Calculated properties

Crystal, Space group, System, experiment, Method, Remark, Result
MgZn4SSe4, I-4m2, "+2% uniaxial strain along [001], other dimensions held", -, optB88-vdW, -, strain energy 2.272 meV per atom; stress along the uniaxial loading direction (positive for tension) 1.538 GPa
Ca3BAsO3, "P6_3/mmc, no. 194", -, -, DD-RSH-CAM, -, computed minimum direct band gap 3.590 eV
Mg9InAl2, P4/mmm, -, -, SevenNet-0 (machine-learned potential), -, average volume per atom 21.6 Å3/atom
LiTiPtIn, F-43m, -, -, MACE-MPA-0 (machine-learned potential), -, isotropic aggregate V_P 4.744 km s⁻¹; polycrystalline transverse sound velocity 2.487 km s⁻¹; Debye temperature from elastic wave velocities 327.9 K
CsNaZnO2, C2/c, -, -, r2SCAN, -, harmonic mean of the directional hole effective masses 1.806 m0
RbPtO6Cl, P312, -, -, TASK, -, computed energy gap 2.45 eV
ordered Mg0.25Cd0.75O, "Pmmm, no. 47", -, -, r2SCAN, without LO-TO splitting, highest optical phonon frequency at Γ 504 1/cm
KRb3BrCl3F4, "Amm2, no. 38", -, -, PBEsol, -, average volume per atom 24.2 Å3/atom
MnCoNi2Te8, "C2/m, no. 12", -, -, HSE06, not the ground state; doubtful: it includes the strain energy of another functional's geometry, formation energy referenced to the P2/m phases of CoNiTe4 and MnNiTe4 12.51 meV per atom
BaIn2TeSe3, "C2, no. 5", -, -, r2SCAN, -, highest Gamma-point phonon wavenumber of the calculated cell 230.6 1/cm; formation energy referenced to the I422 phases of BaIn2Te4 and BaIn2Se4 11.52 meV per atom
TaPt, "P4/nmm, no. 129", +3% biaxial (100) strain at constant perpendicular cell length, -, MS-B86bl, -, density of electronic states g(E) within roughly 0.2 eV on either side of the Fermi level 0.462 states/eV per atom; ⟨v_F⟩ 5.662 10⁵ m/s; strain energy 45.31 meV per atom; mean biaxial stress (tension positive) 13.72 GPa
In3PAs2, P63mc, -, -, PET-MAD-S 1.6 (machine-learned potential), -, average volume per atom 27.5 Å3/atom
NaO3, "P2_1, no. 4", -, -, r2SCAN+rVV10, -, formation energy from the elements -0.55 eV per atom
Hf3ZrSn2C2, P3m1, -, -, HSE06, -, density of electronic states g(E) within roughly 0.2 eV on either side of the Fermi level 0.282 states/eV per atom
ZrNbSb, I4/mmm, -, -, OFR2, -, average volume per atom 20.8 Å3/atom
M'-YTaO4, "P2/c, no. 13", "[010], [100] shear strain component = +1.5%", -, PET-MAD-S 1.6 (machine-learned potential), -, strain energy 0.651 meV per atom; tangential stress 1.109 GPa
CsCl-type CoSi, "Pm-3m, no. 221", (001)-plane biaxial strain: -0.75%, "unstrained CoSi (B20 cubic, P213): highest zone-centre phonon = 423.4 cm⁻¹ (single crystal, 40 K, inelastic neutron scattering)", r2SCAN, without LO-TO splitting, highest optical phonon frequency at Γ 299 1/cm
Pb2SbI, "R-3m, no. 166", -, -, PBEsol, -, formation energy from the elements -0.32 eV per atom
Sr2GaSbO6, I4/m, -, -, r2SCAN+D3(BJ), -, average volume per atom 12.1 Å3/atom
CsInBr2, "R-3m, no. 166", (0001)-plane biaxial strain: +0.75%, -, mBEEF, -, computed minimum direct band gap 3.524 eV
SnPb2SSe2, "P-3m1, no. 164", -, -, PBEsol, -, formation energy from the elements -0.51 eV per atom
NbTa2C2, "R-3m, no. 166", in the NbV2C2 lattice, -, MACE-MPA-0 (machine-learned potential), without LO-TO splitting, highest optical phonon frequency at Γ 772 1/cm
MgZrRh, P4/nmm, -, -, PBEsol, -, average volume per atom 17.9 Å3/atom
CrFe4Co, "F-43m, no. 216", -, -, r2SCAN, -, density of electronic states g(E) within roughly 0.2 eV on either side of the Fermi level 0.928 states/eV per atom; near-E_F spin polarization 82.05 %; maximum spin magnetic moment on a single atom 2.952 Bohr magnetons